Simulation summary

* tetragonal ordered Si0.5Ge0.5 in I-4, on the lattice of SiSn: PBE0 computed Eg 0.26 eV; vs observed: Si0.5Ge0.5 (alloy, amorphous): optical gap 1.45 eV (film, hydrogenated a-Si,Ge:H, about 50 at.% Ge, glow discharge, Tauc plot)
* tetragonal Pd2Si2U in I4/mmm, +3.6% biaxial strain in the (001) plane, other dimensions held: DFT (LDA) (remark: doubtful: the result may have an error that comes from the set-up or the analysis) largest single-site spin moment (m_max) 1.933 Bohr magnetons; vs observed: unstrained Pd2Si2U (I4/mmm): ordered moment 2.3 μB (for U)
* rock-salt GaTe: MACE-MPA-0 (machine-learned potential) V/N 26.0 Å3/atom; vs observed: GaTe (C2/m): volume 29.94 Å³/atom (diffraction)
* triclinic C7H9NO2S in P1, -0.75% biaxial strain in the (100) plane: rVV10 (remark: doubtful: the cell isn't fully relaxed) V/N 9.5 Å3/atom; vs observed: unstrained C7H9NO2S (P1): volume 10.14 Å³/atom (295 K, diffraction)
* hexagonal BRh: WC density of electronic states g(E) within roughly 0.2 eV on either side of the Fermi level 0.131 states/eV per atom
* C6F2N4S2 in P21/c, at 6 GPa: r2SCAN+SOC conduction-band effective mass 1.10 m₀
* monoclinic BiPdPt2Te in P21/m: DFT (r2SCAN) formation energy from the elements -0.18 eV per atom
* orthorhombic NbO7ScTi2 in Cmcm, on the lattice of Lu2ScNbO7: DFT (PBEsol) total magnetic moment per atom 0.18 μB per atom
* trigonal MgPb5Se2Te4 in P3m1: DFT (r2SCAN) elastic modulus C44 10.45 GPa
* trigonal CrN3VZr in P3m1, +0.75% biaxial strain in the (0001) plane: DFT (PBEsol) total magnetic moment per atom 0.38 μB per atom
* tetragonal Ga2InP5Y2 in I4mm: OFR2 V/N 20.0 Å3/atom
* hexagonal AuCu4Sr in P-6m2: GAM formation energy from the elements 0.02 eV per atom
* monoclinic Ga2N4SnZn in Pm: DFT (r2SCAN) conduction-band effective mass 0.11 m₀
* tetragonal K2O in P42/mnm: DFT (PBEsol) (remark: without LO-TO splitting) highest Γ-point phonon frequency 271 cm-1
* tetragonal ordered Sr0.5Ca0.5F2 in P4/mmm, -3% biaxial strain in the (001) plane, other dimensions held: DFT (r2SCAN) conduction-band effective mass 0.62 m₀
* monoclinic BCl5H3NSiSn in P21/m: r2SCAN+D3(BJ) formation energy from the elements -0.79 eV per atom